C5H12ClNO (P21/c): calculated and measured properties

Volume: calculated: r2SCAN+rVV10 8.01 Å³/atom | lab: 8.37 Å³/atom (103 K, diffraction)